Compound  Space group  System  lab value  Functional  Remark  Result
Ti2MoAl  P4/mmm  -  -  r2SCAN meta-GGA  -  ΔH<sub>f</sub> -0.36 eV/atom
Na<sub>2</sub>CuAg<sub>3</sub>  P6<sub>3</sub>/mmc  -  -  r2SCAN meta-GGA  -  net magnetic moment μ 0.00 Bohr magnetons per atom
KAg<sub>2</sub>SbS<sub>4</sub>  I-42m  -  volume 25.01 Å³/atom (diffraction)  r2SCAN meta-GGA  -  mean atomic volume 25.4 Å3/atom
UIrGa  P-62m  -  -  DFT (PBEsol)  -  PBEsol E<sub>g</sub> of the non-f bands at the Hubbard-I valence 0.0 eV
VCu<sub>4</sub>Sb  P4/mmm  -  -  r2SCAN meta-GGA  -  net magnetic moment μ 0.00 Bohr magnetons per atom
C15 ScNi<sub>2</sub>  -  -  formation enthalpy -0.4457 eV/atom (powder, direct synthesis calorimetry)  r2SCAN meta-GGA  -  ΔH<sub>f</sub> -0.49 eV/atom
LaCoGa<sub>2</sub>Ge  I4mm  -  -  r2SCAN meta-GGA  -  ΔH<sub>f</sub> -0.54 eV/atom
TaIrSn  F-43m  -  -  r2SCAN meta-GGA  -  net magnetic moment μ 0.00 Bohr magnetons per atom
Dy2Ni3B6  Cmmm  -  -  r2SCAN meta-GGA  4f moments left out; the magnetic order is undecided  net magnetic moment μ 0.05 Bohr magnetons per atom
antifluorite disodium oxide  -  -  -  HSE06 hybrid DFT  -  calculated band gap 3.50 eV
LaIrGe  I4<sub>1</sub>md  -  -  r²SCAN+rVV10  -  mean atomic volume 22.4 Å3/atom
AgZn (B<sub>2</sub>) (Zn richness: 0.8)  -  -  -  DFT (PBE)  -  average work function 4.32 eV; workfunction spread 153 meV; averaged surface stress 1.36 N/m
Na4SnS4  P-421c  -  -  r²SCAN+rVV10  -  mean atomic volume 23.2 Å3/atom
RaPd2P2  P4/nmm  -  -  r2SCAN meta-GGA  -  net magnetic moment μ 0.00 Bohr magnetons per atom
CuAlGeSe4  I-4  -  CuAlGeSe4 (tetragonal): density 4.75 g/cm³ (experimental density)  r²SCAN+rVV10  -  density 4.97 g cm⁻³; energy relative to competing phases 19 meV atom⁻¹; cohesive energy 3.79 eV/atom
Th<sub>3</sub>Sb  Pm-3m  -  -  DFT (PBE)  -  ΔH<sub>f</sub> -0.38 eV/atom
CsBi<sub>2</sub>F<sub>7</sub>  C2/c  -  -  r2SCAN meta-GGA  -  net magnetic moment μ 0.00 Bohr magnetons per atom
SiC: 4H-SiC with 2 N and 1 H added, and 3 C removed, in charge state +1, structure f11d50  -  -  -  Ours   (PBEsol)  -  E − E<sub>initial</sub> -0.29 eV
epsilon-dititanium nitride  -  -  volume 12.37 Å³/atom (diffraction)  r2SCAN meta-GGA  -  mean atomic volume 12.3 Å3/atom
SnGe<sub>2</sub>O<sub>6</sub>  P4<sub>2</sub>/mnm  -  -  HSE06 hybrid DFT  -  calculated band gap 3.29 eV
CuAlO<sub>2</sub>–CuGaO<sub>2</sub> alloy (50% CuGaO<sub>2</sub>) doped with Mg to 10^20.7 cm⁻³, grown at 1050 °C, anion share 0.6, copper share 1 and a hydrogen partial pressure of 10^0 bar, with a post-growth anneal at 500 °C  -  -  -  Ours   (r²SCAN)  hydrogen from H2 or its compound with the anion, whichever gives it the lower chemical potential; a lower limit  log₁₀ solid solubility (cm⁻³) 21.50
AlPO<sub>4</sub> with the CAN topology at 350 K and 2.5 bar  -  10% SF<sub>6</sub>, bal. N<sub>2</sub>, swing to P<sub>low</sub> = 0.02 bar  -  VASP (PBE-D3)  -  percentage released 21.0 %
Ge_(1−x)Si_x (x = 5%) doped with 10^19.9 cm⁻³ Ga and grown at 700 °C  -  -  -  Ours   (r²SCAN)  -  common logarithm of the number of holes per cubic centimeter 19.90
K<sub>2</sub>PbCl<sub>6</sub> (potassium hexachloroplumbate(IV))  P-31m  -  -  r²SCAN+rVV10  -  ΔH<sub>f</sub> -1.52 eV/atom